Au1 Mn2 Zn1 in #123; GGA-PBEsol; volume: 14.5 Å³ per atom
Hf in #225; GGA-PBEsol; volume: 21.5 Å³ per atom; vs experimental value: Hf (P63/mmc): volume 22.35 Å³/atom (diffraction)
Co1 Fe4 Ni2 Pd1 in #38, (001)-plane biaxial strain: +4.5%; PET-OMat-S (machine-learned potential); volume: 12.6 Å³ per atom
Ba1 Ge1 P1 Pd2 in #99; PET-MAD-S 1.6 (machine-learned potential); volume: 20.3 Å³ per atom
Ni5 Te8 in #12; GGA-PBE; volume: 21.9 Å³ per atom
β-Li3VO4, uniaxially strained by -1.6% along [010]; SevenNet-0 (machine-learned potential); volume: 11.1 Å³ per atom; vs experimental value: unstrained Li3VO4 (Pmn21): volume 10.65 Å³/atom (diffraction)
Co7 Pd3 in #156; GGA-PBE; volume: 12.4 Å³ per atom
diamond cubic Si; GGA-PBE; volume: 20.4 Å³ per atom; vs experimental value: volume 20.02 Å³/atom (diffraction)
As1 Ba4 Bi1 in #63, (100)-plane biaxial strain: +1.5%; GGA-PBE; volume: 43.4 Å³ per atom
α-cristobalite SiO2; optB88-vdW; volume: 13.6 Å³ per atom; vs experimental value: volume 14.35 Å³/atom (diffraction)
ordered ZnS0.875Se0.125 in #156; PW91; volume: 20.4 Å³ per atom
alpha-HAlO2; PBE+D3(BJ); volume: 7.4 Å³ per atom; vs experimental value: volume 7.37 Å³/atom (diffraction)
monoclinic Ga2S3 in #9; MACE-MPA-0 (machine-learned potential); volume: 23.0 Å³ per atom; vs experimental value: volume 21.34 Å³/atom (294 K, diffraction)
VO2 in Pmc21, +3% biaxial strain in the (001) plane; revTPSS (remark: not the ground state); volume: 11.0 Å³ per atom; vs experimental value: unstrained VO2 (P21/c): volume 9.84 Å³/atom (diffraction)
TiNbN2 in P4/mmm, -2.4% biaxial strain in the (001) plane; WC; volume: 9.7 Å³ per atom
Au1 Cs2 F6 Ti1 in #225, at a pressure of 3 GPa; GGA-PBEsol; volume: 18.3 Å³ per atom